Computed values

Calculations on Cs2PbSnI4Br2 (space group Pmmm) with GGA-PBEsol yield a ρ of 4.666 g cm⁻³, a mean nearest-neighbor separation of 3.265 Å, a lattice parameter a of 5.992 Å, a b-axis length of 6.029 Å, a lattice parameter c of 12.40 Å and an average nearest-neighbor distance around Br (CN = 2) of 3.005 Å. Calculations on ZrAl2Ru3 (space group P-3m1) with GGA-PBEsol yield a ρ of 8.583 g cm⁻³, a mean nearest-neighbor separation of 2.599 Å, a lattice parameter a of 4.354 Å, a lattice parameter c of 5.285 Å, an average nearest-neighbor distance around Zr (CN = 8) of 2.682 Å and an average nearest-neighbor distance around Al (CN = 8) of 2.648 Å. With GGA-PBEsol, we obtain for ordered Sn₀.₅Si₀.₂₅Ge₀.₂₅O₂ (space group P1) a ρ of 3.564 g cm⁻³, a mean nearest-neighbor separation of 1.782 Å, a lattice parameter a of 5.227 Å, a b-axis length of 5.239 Å, a lattice parameter c of 9.146 Å and an average nearest-neighbor distance around Si (CN = 4) of 1.632 Å. Calculations on K2NaAu3Sb2 (space group R-3m) with GGA-PBE yield a ρ of 6.395 g cm⁻³, a mean nearest-neighbor separation of 3.046 Å, a lattice parameter a of 6.218 Å, a lattice parameter c of 21.77 Å, an average nearest-neighbor distance around K (CN = 14) of 3.672 Å and an average nearest-neighbor distance around Na (CN = 14) of 3.993 Å. With GGA-PBE, we obtain for ordered Sn₀.₁₂₅Ge₀.₁₂₅Si₀.₇₅O₂ (space group Fmmm) a ρ of 4.848 g cm⁻³, a mean nearest-neighbor separation of 1.803 Å, a lattice parameter a of 5.581 Å, a b-axis length of 12.23 Å, a lattice parameter c of 12.36 Å and an average nearest-neighbor distance around Ge (CN = 6) of 1.869 Å. Calculations on Hg₃Ru₉B₂C (space group P-3m1) with GGA-PBE yield a ρ of 12.10 g cm⁻³, a mean nearest-neighbor separation of 2.227 Å, a lattice parameter a of 5.845 Å, a lattice parameter c of 7.163 Å, an average nearest-neighbor distance around C (CN = 6) of 2.039 Å and an average nearest-neighbor distance around B (CN = 6) of 2.081 Å. With r²SCAN, we obtain for ScAlIn2O6 (space group Cm) a ρ of 5.556 g cm⁻³, a mean nearest-neighbor separation of 1.981 Å, a lattice parameter a of 11.54 Å, a b-axis length of 3.154 Å, a lattice parameter c of 6.773 Å and a ∠(a, c) of the conventional cell of 105.5 deg. Calculations on ordered In₀.₈Al₀.₂As₀.₄P₀.₄Sb₀.₂ (space group C2) with GGA-PBEsol yield a ρ of 5.068 g cm⁻³, a mean nearest-neighbor separation of 2.512 Å, a lattice parameter a of 13.34 Å, a b-axis length of 5.996 Å, a lattice parameter c of 9.464 Å and a ∠(a, c) of the conventional cell of 134.8 deg. Calculations on HfTi2SnO8 (space group Imm2) with r²SCAN yield a ρ of 6.332 g cm⁻³, a mean nearest-neighbor separation of 1.973 Å, a lattice parameter a of 6.630 Å, a b-axis length of 6.675 Å, a lattice parameter c of 6.173 Å and an average nearest-neighbor distance around Ti (CN = 6) of 1.981 Å. Calculations on NbMoIr2Si2 (space group Pmc21) with GGA-PBEsol yield a ρ of 12.16 g cm⁻³, a mean nearest-neighbor separation of 2.443 Å, a lattice parameter a of 3.796 Å, a b-axis length of 7.174 Å, a lattice parameter c of 6.313 Å and an average nearest-neighbor distance around Nb (CN = 15) of 2.927 Å. Calculations on Hf2S2TeSe (space group Pm) with PBE+D3(BJ) yield a ρ of 7.042 g cm⁻³, a mean nearest-neighbor separation of 2.605 Å, an average nearest-neighbor distance around Se (CN = 3) of 2.677 Å and an average nearest-neighbor distance around Te (CN = 3) of 2.879 Å. With GGA-PBE, we obtain for Sb₂NbAsO₁₀ (space group Amm2) a ρ of 4.264 g cm⁻³, a mean nearest-neighbor separation of 1.844 Å, a lattice parameter a of 6.929 Å, a b-axis length of 6.891 Å, a lattice parameter c of 9.321 Å and an average nearest-neighbor distance around Sb (CN = 5) of 1.948 Å. Calculations on SrCaMg2O8 (space group P-1) with GGA-PBEsol yield a ρ of 3.678 g cm⁻³, a mean nearest-neighbor separation of 1.720 Å, a lattice parameter a of 5.028 Å, a b-axis length of 5.149 Å, a lattice parameter c of 5.307 Å and an average nearest-neighbor distance around Ca (CN = 6) of 2.326 Å. Calculations on Na3TaNb2O9 (space group Amm2) with r²SCAN yield a ρ of 5.177 g cm⁻³, a mean nearest-neighbor separation of 2.021 Å, a lattice parameter a of 3.923 Å, a b-axis length of 16.79 Å, a lattice parameter c of 5.647 Å and an average nearest-neighbor distance around Na (CN = 12) of 2.810 Å. Calculations on Nb₂AsPO₁₀ (space group P-4m2) with GGA-PBE yield a ρ of 4.097 g cm⁻³, a mean nearest-neighbor separation of 1.663 Å, a lattice parameter a of 6.615 Å, a lattice parameter c of 4.184 Å and an average nearest-neighbor distance around P (CN = 4) of 1.555 Å. Calculations on ordered Ge₀.₅Si₀.₅SO (space group C2) with r²SCAN yield a ρ of 2.833 g cm⁻³, a mean nearest-neighbor separation of 1.820 Å, a lattice parameter a of 7.426 Å, a b-axis length of 8.325 Å, a lattice parameter c of 4.844 Å and a ∠(a, c) of the conventional cell of 129.6 deg. Calculations on GaInMgO₄ (space group Imma) with GGA-PBE yield a ρ of 5.380 g cm⁻³, a mean nearest-neighbor separation of 2.044 Å, a lattice parameter a of 6.134 Å, a b-axis length of 6.268 Å, a lattice parameter c of 8.762 Å and an average nearest-neighbor distance around Ga (CN = 6) of 2.061 Å. With GGA-PBE, we obtain for GaIn₂Sc₆N₉ (space group P-31m) a ρ of 5.487 g cm⁻³, a mean nearest-neighbor separation of 2.239 Å, a lattice parameter a of 5.590 Å, a lattice parameter c of 7.775 Å, an average nearest-neighbor distance around Ga (CN = 6) of 2.228 Å and an average nearest-neighbor distance around In (CN = 6) of 2.314 Å. With r²SCAN, we obtain for Au₃CoTh₂ (space group P-6m2) a ρ of 13.90 g cm⁻³, a mean nearest-neighbor separation of 2.861 Å, a lattice parameter a of 4.650 Å, a lattice parameter c of 7.104 Å, an average nearest-neighbor distance around Au (CN = 3) of 2.685 Å and an average nearest-neighbor distance around Co (CN = 3) of 2.685 Å. Calculations on Ge₂BiSbTe₅ (space group Cm) with GGA-PBEsol yield a ρ of 6.710 g cm⁻³, a mean nearest-neighbor separation of 2.855 Å, a lattice parameter a of 13.46 Å, a b-axis length of 6.051 Å, a lattice parameter c of 9.485 Å and a ∠(a, c) of the conventional cell of 134.5 deg. With GGA-PBEsol, we obtain for Pb₃SnC₂Ge₂ (space group R3m) a ρ of 8.295 g cm⁻³, a mean nearest-neighbor separation of 2.375 Å, a lattice parameter a of 3.482 Å, a lattice parameter c of 52.04 Å, an average Pb nearest-neighbor distance of 2.293 Å and an average Sn nearest-neighbor distance of 2.139 Å. With GGA-PBE, we obtain for ordered YSc₀.₅Al₀.₂₅In₀.₂₅N₂ (space group Pm) a ρ of 5.606 g cm⁻³, a mean nearest-neighbor separation of 2.289 Å, a lattice parameter a of 5.779 Å, a b-axis length of 3.344 Å, a lattice parameter c of 10.90 Å and a ∠(a, c) of the conventional cell of 100.5 deg. With GGA-PBEsol, we obtain for Mg₃CaF₈ (space group Pm-3m) a ρ of 3.374 g cm⁻³, a mean nearest-neighbor separation of 2.181 Å, a lattice parameter a of 5.071 Å, an average nearest-neighbor distance around Ca (CN = 8) of 2.265 Å and an average nearest-neighbor distance around Mg (CN = 8) of 2.174 Å. Calculations on SnTi₂O₆ (space group C222) with GGA-PBEsol yield a ρ of 2.740 g cm⁻³, a mean nearest-neighbor separation of 1.818 Å, a lattice parameter a of 5.742 Å, a b-axis length of 10.24 Å, a lattice parameter c of 6.396 Å and an average nearest-neighbor distance around Ti (CN = 4) of 1.805 Å. Calculations on Zr₄CN₃ (space group Pm-3m) with GGA-PBEsol yield a ρ of 7.237 g cm⁻³, a mean nearest-neighbor separation of 2.290 Å, a lattice parameter a of 4.581 Å, an average nearest-neighbor distance around N (CN = 6) of 2.290 Å and an average nearest-neighbor distance around C (CN = 6) of 2.290 Å. With GGA-PBEsol, we obtain for PbSi₃Ge₂Sn₂ (space group Fmm2) a ρ of 5.348 g cm⁻³, a mean nearest-neighbor separation of 2.485 Å, a lattice parameter a of 8.359 Å, a b-axis length of 8.411 Å, a lattice parameter c of 11.91 Å and an average nearest-neighbor distance around Si (CN = 4) of 2.489 Å. Calculations on ordered In₀.₅GaAl₀.₅O₃ (space group R3) with GGA-PBEsol yield a ρ of 6.168 g cm⁻³, a mean nearest-neighbor separation of 1.937 Å, a lattice parameter a of 5.078 Å, a lattice parameter c of 13.64 Å, an average nearest-neighbor distance around Ga (CN = 6) of 2.022 Å and an average nearest-neighbor distance around In (CN = 6) of 2.174 Å. With GGA-PBEsol, we obtain for ordered Sn₀.₃₇₅Ge₀.₆₂₅ (space group P-43m) a ρ of 5.512 g cm⁻³, a mean nearest-neighbor separation of 2.555 Å, a lattice parameter a of 6.006 Å and an average Ge nearest-neighbor distance of 2.508 Å. With GGA-PBE, we obtain for VNbW₂O₈ (space group Cmm2) a ρ of 7.875 g cm⁻³, a mean nearest-neighbor separation of 1.965 Å, a lattice parameter a of 6.825 Å, a b-axis length of 6.896 Å, a lattice parameter c of 5.731 Å and an average nearest-neighbor distance around Nb (CN = 6) of 2.087 Å. With GGA-PBE, we obtain for PtAg (space group P4/mmm) a ρ of 15.19 g cm⁻³, a mean nearest-neighbor separation of 2.787 Å, an average nearest-neighbor distance around Ag (CN = 12) of 2.864 Å and an average nearest-neighbor distance around Pt (CN = 12) of 2.864 Å. Calculations on ZrSi2N4 (space group Cc) with GGA-PBE yield a ρ of 4.393 g cm⁻³, a mean nearest-neighbor separation of 1.772 Å, a lattice parameter a of 6.266 Å, a b-axis length of 9.735 Å, a lattice parameter c of 5.745 Å and a ∠(a, c) of the conventional cell of 118.6 deg. With GGA-PBEsol, we obtain for orthorhombic MgSiN2 (space group Pna21) a ρ of 3.132 g cm⁻³, a mean nearest-neighbor separation of 1.827 Å, a lattice parameter a of 5.277 Å, a b-axis length of 6.470 Å, a lattice parameter c of 4.994 Å and an average nearest-neighbor distance around Mg (CN = 4) of 2.092 Å. Measurements on it find a density of 3.12 g/cm³ (X-ray density, X-ray powder diffraction) and a = 5.282, b = 6.459, c = 4.986 Å (293 K, powder XRD, on the paper's own axes).